Simulation summary

When orthorhombic LaSc5Zn6 (No. 71) is calculated with r²SCAN, the product of resistivity and electron mean free path along the least favourable axis is 21.0 ×10⁻¹⁶ Ω m² and the current spin polarization is -22 %.

We ran r²SCAN on monoclinic Mg4NiGa (No. 15) and found that its plasma frequency is 4.42 eV, its rms electron group velocity at EF is 6.35 ×10⁵ m/s, its electrical resistivity times electron MFP is 17.4 ×10⁻¹⁶ Ω m², its ωp,min is 4.00 eV, its max. plasma freq. is 4.87 eV and its electrical resistivity times electron mean free path (ρ·λ) for transport along the best axis is 15.0 ×10⁻¹⁶ Ω m².

We ran r²SCAN on orthorhombic Mg2NiAu8 (No. 71) and found that its Fermi-level DOS projected onto Ni 3d orbitals (per eV per Ni atom) is 1.16 and its Fermi-level DOS projected onto Au 5d orbitals (per eV per Au atom) is 0.075.

When tetragonal Ba8Bi4O3 (No. 139) is calculated with r2SCAN+rVV10, the Re(ε) at 633 nm is 7.2 and the Im(ε) at 633 nm is 1.3.

We ran r2SCAN+U shifted to the HSE06 gap on 15R-barium manganite (No. 166) and found that its direct-transition absorption onset at α = 1 × 10⁴ cm⁻¹ is 3.72 eV, its calculated onset–gap separation (E_onset − E_gap) is 0.17 eV, its direct-transition absorption onset at α = 10 × 10⁴ cm⁻¹ is 3.79 eV, its α_direct at λ = 589 nm is 0.00 per μm and its maximum theoretical PV efficiency for a 0.5-micrometer-thick absorber (direct absorption only) is 0.5 %.

We ran r2SCAN+rVV10 shifted to the HSE06 gap on monoclinic C13H11N3O3S (No. 5) and found that its calculated onset–gap separation (E_onset − E_gap) is 0.01 eV, its direct-transition absorption onset at α = 10 × 10⁴ cm⁻¹ is 2.58 eV, its α_direct at λ = 589 nm is 0.00 per μm and its maximum theoretical PV efficiency for a 0.5-micrometer-thick absorber (direct absorption only) is 12.6 %.

When monoclinic Al(SO4)(OH) (No. 15) is calculated with r²SCAN, the compression modulus is 90 GPa.

When hexagonal ErCuPb (No. 186) is calculated with r²SCAN, the intensity reflection coefficient at 450 nm is 50 %, the intensity reflection coefficient at 550 nm is 57 %, the intensity reflection coefficient at 633 nm is 59 % and the intensity reflection coefficient at 650 nm is 59 %.

We ran r2SCAN+rVV10 on rhombohedral Bi2Po2S (No. 166) and found that its mean Bi Bader volume is 26.5 Å³, its mean Po Bader volume is 42.4 Å³ and its mean S Bader volume is 27.1 Å³.

When MgPd3Au4 (C222) is calculated with r²SCAN, the magnesium electric field gradient (Vzz) is -0.40 ×10²¹ V/m², the quadrupole asymmetry parameter for magnesium is 0.90, the absolute value of eQV_zz/h at the magnesium nucleus is 1.92 MHz and the max. NQR freq. (Mg) is 0.517 MHz.

We ran r2SCAN+rVV10 on rhombohedral La7CoBr12 (No. 148) and found that its mh (∥ ab) is 1.4 m₀ and its c-axis hole mass mh,c is 4.2 m₀.

When rhombohedral Mg6Cu7 (No. 166) is calculated with r²SCAN, the volume is 15.1 Å3/atom.

When trigonal KTlUBr6 (No. 163) is calculated with r2SCAN+U, the volume is 40.6 Å3/atom.

When monoclinic La2RhCuAu (No. 11) is calculated with r²SCAN, the elastic stiffness C46 is 0.6 GPa.

When tetragonal ZrCrP (No. 129) is calculated with r²SCAN, the volume is 15.4 Å3/atom.

We ran r2SCAN+rVV10 shifted to the HSE06 gap on rhombohedral Ba3NdInS6 (No. 167) and found that its zero-frequency electronic refractive index is 2.34, its clamped-ion dielectric permittivity ε(∞) is 5.47, its real part of the complex refractive index at 589 nm is 2.46, its double refraction at long wavelengths is 0.093, its birefringence at a wavelength of 589 nm is 0.121 and its Abbe value is 14.

We ran r2SCAN+rVV10 on monoclinic C4H2N2O2STl2 (No. 14) and found that its volume is 13.7 Å3/atom. Experimentally, it has a volume of 14.26 Å³/atom (300 K, diffraction).

We ran r2SCAN+rVV10 on laurionite-type barium hydroxide iodide and found that its elastic stiffness C11 is 45.4 GPa, its elastic stiffness C12 is 15.3 GPa, its elastic stiffness C13 is 17.4 GPa, its elastic stiffness C22 is 55.4 GPa, its elastic stiffness C23 is 17.4 GPa and its elastic stiffness C33 is 30.2 GPa.

We ran r2SCAN+rVV10 on rhombohedral Rb3Ce3TiTe8 (No. 166) and found that its centroid of the occupied Ti 3d PDOS (E_VBM = 0) is -2.59 eV, its number of 5s electrons per tellurium atom in filled states is 1.7, its centroid of the occupied Te 5s PDOS (E_VBM = 0) is -10.61 eV, its number of 5p electrons per tellurium atom in filled states is 4.7 and its centroid of the occupied Te 5p PDOS (E_VBM = 0) is -2.22 eV.

When triclinic W2O2(PO4)(P2O7) (No. 2) is calculated with HSE06, the calculated Eg^dir is 1.00 eV.

We ran r²SCAN on tetragonal HfTiGe2Sb2 (No. 99) and found that its mean net atomic charge of Hf from Bader analysis is 1.49 e, its mean net atomic charge of Ti from Bader analysis is 1.30 e, its mean net atomic charge of Ge from Bader analysis is -0.61 e and its mean net atomic charge of Sb from Bader analysis is -0.78 e.

We ran r²SCAN on tetragonal RbClF4 (No. 140) and found that its volume is 18.7 Å3/atom.

When InGa3Sn2 (Cmcm) is calculated with r²SCAN, the number of 5s electrons per indium atom in filled states is 1.2, the centre of gravity of the occupied In 5s states with respect to the Fermi energy is -4.89 eV, the number of 5p electrons per indium atom in filled states is 1.6, the centre of gravity of the occupied In 5p states with respect to the Fermi energy is -3.72 eV, the number of 4s electrons per gallium atom in filled states is 1.2 and the centre of gravity of the occupied Ga 4s states with respect to the Fermi energy is -5.97 eV.

We ran r²SCAN on TiIn (P4/mmm) and found that its Fermi-level DOS projected onto Ti 3d orbitals (per eV per Ti atom) is 0.63, its Fermi-level DOS projected onto In 5s orbitals (per eV per In atom) is 0.005 and its Fermi-level DOS projected onto In 5p orbitals (per eV per In atom) is 0.097.